Ag3SI (R3): theory against experiment

Lattice constant c: calculated: GGA-PBE 8.586 Å; r²SCAN 8.547 Å | lab: 8.456 Å (diffraction); 8.43 Å (diffraction)
Volume: calculated: PET-OMAD-S+D3(BJ) (machine-learned potential) 21.08 Å³/atom; PBE+D3(BJ) 22.61 Å³/atom; vdW-DF2 26.48 Å³/atom; r²SCAN 23.62 Å³/atom; GGA-PBE 24.08 Å³/atom; HSE06+D3 22.33 Å³/atom; GGA-PBEsol 22.14 Å³/atom; r2SCAN+rVV10 22.99 Å³/atom; rev-vdW-DF2 23.17 Å³/atom; PET-MAD-S 1.6 (machine-learned potential) 23.95 Å³/atom; r2SCAN+D4 23.15 Å³/atom; LDA 21.25 Å³/atom; vdW-DF-cx 22.98 Å³/atom | lab: 23.27 Å³/atom (diffraction); 23.06 Å³/atom (diffraction)
Lattice constant a: calculated: GGA-PBE 6.966 Å; r²SCAN 6.918 Å | lab: 6.904 Å (diffraction); 6.883 Å (diffraction)